Calculated properties

Formula; Symmetry; System; Method; Result; experiment
Mo3ReS8; Pmm2; -; PBE+D3(BJ); "unit-cell edge length a 3.133 Å; length of lattice vector b 12.04 Å; unit-cell edge length c 5.449 Å; volumetric mass density 5.904 g/cm3; ⟨dNN⟩ 2.392 Å; d_min(Mo–first shell) 2.398 Å"; -
FeLaSi; #129; 10 GPa; GGA-PBEsol; "unit-cell edge length a 3.956 Å; unit-cell edge length c 6.575 Å; volumetric mass density 7.194 g/cm3; ⟨dNN⟩ 2.485 Å; d_min(Si–first shell) 2.262 Å; maximum first-shell bond length around silicon 2.262 Å"; FeLaSi (tetragonal layered 111-type, P4/nmm) at ambient pressure: a = 4.11, c = 7.16 Å (powder X-ray diffraction)
Al2AgNiRu; #107; -; GGA-PBE; "unit-cell edge length a 3.151 Å; unit-cell edge length c 14.40 Å; volumetric mass density 7.467 g/cm3; ⟨dNN⟩ 2.523 Å"; -
In4GaP3Sb2; R3m; -0.75% biaxial strain in the (0001) plane; GGA-PBEsol; "unit-cell edge length a 4.239 Å; unit-cell edge length c 53.12 Å; volumetric mass density 5.216 g/cm3; ⟨dNN⟩ 2.571 Å; d_min(Sb–first shell) 2.643 Å; maximum first-shell bond length around antimony 2.810 Å"; -
Cu6RhIr; #187; -; r²SCAN; "unit-cell edge length a 5.183 Å; unit-cell edge length c 4.194 Å; volumetric mass density 11.51 g/cm3; ⟨dNN⟩ 2.565 Å"; -
AlGa2As2Sb; #119; -; GGA-PBE; "unit-cell edge length a 4.183 Å; unit-cell edge length c 17.62 Å; volumetric mass density 4.720 g/cm3; ⟨dNN⟩ 2.534 Å"; -
trigonal Te; -; uniaxial strain ε = -1% along [11-20]; PBE+D3(BJ); "unit-cell edge length a 4.308 Å; unit-cell edge length c 5.991 Å; volumetric mass density 6.645 g/cm3; ⟨dNN⟩ 2.917 Å; d_min(Te–first shell) 2.916 Å; maximum first-shell bond length around tellurium 2.919 Å"; "unstrained Te (hexagonal (trigonal symmetry), P3121): a = 4.45, c = 5.91 Å; unstrained Te (hexagonal-rhombohedral, P3121): density 6.25 g/cm³"
WTiCu2O6; #146; 6 GPa; GGA-PBEsol; "unit-cell edge length a 5.059 Å; unit-cell edge length c 13.80 Å; volumetric mass density 7.406 g/cm3; ⟨dNN⟩ 1.903 Å; mean bond length between the Cu site and its 6 nearest neighbours 2.134 Å"; -